Calculations on AlGaF6 (space group R-3, no. 148) with DFT (r2SCAN) (remark: without LO-TO splitting) yield a maximum zone-center phonon frequency (no LO-TO splitting) of 681 cm^-1.
Calculations on Mg2Al2S3Te2 (space group P-3m1, no. 164) (at 3 GPa) with rVV10 (remark: without LO-TO splitting) yield a maximum zone-center phonon frequency (no LO-TO splitting) of 561 cm^-1.
With hybrid DFT (HSE06), we obtain for delta′-dititanium nitride (+2% biaxial strain in the (001) plane) (remark: without LO-TO splitting) a maximum zone-center phonon frequency (no LO-TO splitting) of 662 cm^-1.
Calculations on BeMgZn2S4 (space group P-42m, no. 111) (-0.5% biaxial strain in the (100) plane) with DFT (r2SCAN) (remark: without LO-TO splitting) yield a maximum zone-center phonon frequency (no LO-TO splitting) of 487 cm^-1.
With DFT (r2SCAN), we obtain for Al3P2Sb (space group Cm, no. 8) (on the lattice of Ga3P2Sb) (remark: without LO-TO splitting) a maximum zone-center phonon frequency (no LO-TO splitting) of 441 cm^-1.
With PET-OMAD-S (machine-learned potential), we obtain for NiCu4 (space group I4/m, no. 87) (+2.4% biaxial strain in the (001) plane, other dimensions held) (remark: without LO-TO splitting) a maximum zone-center phonon frequency (no LO-TO splitting) of 218 cm^-1.
As measured, unstrained KNbO3 (orthorhombic perovskite, Amm2) has a highest zone-centre phonon of 602 cm⁻¹ (ceramic, 300 K, Raman scattering). Calculations on potassium niobium oxide (space group P4mm, no. 99) (+2% uniaxial strain along [001], other dimensions held) with SevenNet-l3i5 (machine-learned potential) (remark: without LO-TO splitting) yield a maximum zone-center phonon frequency (no LO-TO splitting) of 661 cm^-1.
With rVV10, we obtain for antimony(III) sulfide (space group Pmn21, no. 31) (remark: without LO-TO splitting) a maximum zone-center phonon frequency (no LO-TO splitting) of 296 cm^-1.
With MACE-MPA-0 (machine-learned potential), we obtain for Ir2AgAuSn8 (space group I4/mmm, no. 139) (+2.25% shear strain between [001] and [100]) (remark: without LO-TO splitting) a maximum zone-center phonon frequency (no LO-TO splitting) of 145 cm^-1.
Experimentally, AgCN (R3m) has a highest zone-centre phonon of 2164 cm⁻¹ (powder, infrared spectroscopy). Calculations on AgCN (space group P6mm) with HSE06+D3 (remark: without LO-TO splitting) yield a maximum zone-center phonon frequency (no LO-TO splitting) of 2346 cm^-1.
Calculations on Cs2SnSe3 (space group Cmcm, no. 63) with MACE-MPA-0+D3(BJ) (machine-learned potential) (remark: without LO-TO splitting) yield a maximum zone-center phonon frequency (no LO-TO splitting) of 230 cm^-1.
With DFT (PBEsol), we obtain for TiCo2Pt (space group P4/mmm, no. 123) (-2.25% biaxial strain in the (001) plane, other dimensions held) (remark: doubtful: the cells may be in different spin or electronic states, so their differences needn't come from the stated change; without LO-TO splitting) a maximum zone-center phonon frequency (no LO-TO splitting) of 286 cm^-1.
With DFT (r2SCAN), we obtain for MgCd5S2Te4 (space group P3m1, no. 156) (remark: without LO-TO splitting) a maximum zone-center phonon frequency (no LO-TO splitting) of 363 cm^-1.
Calculations on Ag2ZrCl6 (space group R-3, no. 148) (-2% biaxial strain in the (0001) plane) with rVV10 (remark: without LO-TO splitting) yield a maximum zone-center phonon frequency (no LO-TO splitting) of 315 cm^-1.
With DFT (r2SCAN), we obtain for Hf2N (space group Pnnm) (remark: without LO-TO splitting) a maximum zone-center phonon frequency (no LO-TO splitting) of 555 cm^-1.
With PET-MAD-S 1.6 (machine-learned potential), we obtain for BeCaSnSiP4 (space group I-4, no. 82) (remark: without LO-TO splitting) a maximum zone-center phonon frequency (no LO-TO splitting) of 468 cm^-1.
Calculations on YAgS2 (space group P-421m, no. 113) with PET-MAD-S 1.6 (machine-learned potential) (remark: without LO-TO splitting) yield a maximum zone-center phonon frequency (no LO-TO splitting) of 330 cm^-1.
With PET-OMAD-S (machine-learned potential), we obtain for BaAg3Ge (space group I4mm, no. 107) (remark: without LO-TO splitting) a maximum zone-center phonon frequency (no LO-TO splitting) of 189 cm^-1.
Calculations on MnPb (space group P213, no. 198) with DFT (r2SCAN) (remark: without LO-TO splitting) yield a maximum zone-center phonon frequency (no LO-TO splitting) of 143 cm^-1.
With DFT (r2SCAN), we obtain for Rb2SBr4 (space group I4/mmm) (remark: without LO-TO splitting) a maximum zone-center phonon frequency (no LO-TO splitting) of 215 cm^-1.
Calculations on Cu8Ga (space group I4/mmm, no. 139) with DFT (PBEsol) (remark: without LO-TO splitting) yield a maximum zone-center phonon frequency (no LO-TO splitting) of 226 cm^-1.
With MACE-MPA-0 (machine-learned potential), we obtain for TaNbV4 (space group F-43m) (remark: without LO-TO splitting) a maximum zone-center phonon frequency (no LO-TO splitting) of 232 cm^-1.
Calculations on Mo2TiS3Se3 (space group P3m1, no. 156) (on the lattice of Hf2TiS3Se3) with rVV10 (remark: without LO-TO splitting) yield a maximum zone-center phonon frequency (no LO-TO splitting) of 299 cm^-1.
With DFT (PBEsol), we obtain for MnOsAl (space group P4/nmm, no. 129) (-2% uniaxial strain along [100]) (remark: without LO-TO splitting) a maximum zone-center phonon frequency (no LO-TO splitting) of 358 cm^-1.